With a Pourbaix diagram (r2SCAN+rVV10, with tabulated energies of ions and oxides), we obtain for orthorhombic magnesium carbonate (MgCO3) in Pnma, no. 62 (pH: 7) a Pourbaix decomposition energy at pH 7 and 1.23 V of 0.11 eV/atom, a dissolved plus gaseous atom fraction on an O- and H-free basis (pH = 7, E = 1.23 V) of 100 % and a volume ratio of oxygen-containing solid products to the parent phase at pH 7 and 1.23 V of 0.0.
With DFT-r2SCAN, we obtain for the (103) surface of LiCuAl in Imma a surface energy γ of 1.2 J/m².
With DFT-HSE06, we obtain for monoclinic MgBeAsN3 in Cc, no. 9 an average volume per atom of 10 Å3/atom.
With r2SCAN+rVV10, we obtain for monoclinic arsenic(III) selenide (As2Se3) in C2/m, no. 12 an average volume per atom of 24 Å3/atom. Experimentally, it has a volume of 23.13 Å³/atom (diffraction).
Calculations on NiGa2O4 in Imma with DFT-r2SCAN yield a site magnetic moment (max.) of 1.64 Bohr magnetons, a spontaneous magnetization of 0.00 T and an energy advantage of parallel spin alignment over the best alternative arrangement of -11 meV per magnetic atom.
With DD-r2SCANH, we obtain for orthorhombic silicon carbide (SiC) in Pnma, no. 62 an Eg^dir − Eg (DD-r2SCANH) of 0.02 eV.
With r2SCAN+rVV10, we obtain for cubic Ag4SCl2 in Fd-3m, no. 227 a mass per unit volume of 5.48 g/cm³, an energy relative to competing phases of 126 meV/atom and a cohesive energy of 2.94 eV/atom.
Calculations on a Be-for-Al substitution (Be_Al) in tetragonal AgAlSnSe4 in I-4, no. 82 with the study of a defect (r2SCAN, against HSE06's band edges, with one trapped carrier's self-interaction removed) yield an E_f(defect) at EF = (EV + EC)/2 for the most favorable chemical potentials of 0.49 eV.
Calculations on rhombohedral LiScSe2 in R-3m, no. 166 with DFT-r2SCAN yield a mass per unit volume of 4.22 g/cm³, an energy relative to competing phases of -65 meV/atom and a cohesive energy of 4.50 eV/atom.
Calculations on trigonal Ge11TcTe8Se4 in P3m1, no. 156 with r2SCAN+rVV10 yield a mass per unit volume of 6.20 g/cm³ and a cohesive energy of 3.44 eV/atom.
Calculations on a Se vacancy defect (Vac_Se) in Chevrel-phase MgMo3Se4 in P-1, no. 2 with the study of a defect (r2SCAN, against HSE06's band edges) yield an E_f(defect) at EF = (EV + EC)/2 for the most favorable chemical potentials of 2.17 eV.
Calculations on trigonal Rb2Na4Ba6Sr3Te12 in P-3m1, no. 164 with vdW-DF-cx yield a mass per unit volume of 4.55 g/cm³.
Calculations on Os4GeSi3 in R3 with DFT-r2SCAN yield a ΔHf of -0.2 eV/atom.
Calculations on orthorhombic magnesium selenide (MgSe) in Cmcm, no. 63 with DFT-r2SCAN yield a hydrogenic donor ionization energy ED of 25.1 meV, an effective donor Bohr radius aD of 19.2 angstrom and an ε_static (point-charge screening) of 14.7.
Calculations on cubic Ca3SnSe4 in Pm-3m, no. 221 with r2SCAN+rVV10 yield a mass per unit volume of 4.42 g/cm³, an energy relative to competing phases of 14 meV/atom and a cohesive energy of 4.47 eV/atom.
With DFT-r2SCAN, we obtain for orthorhombic TaAlGe in Cmcm, no. 63 a net magnetization of 0.0 μ_B/atom.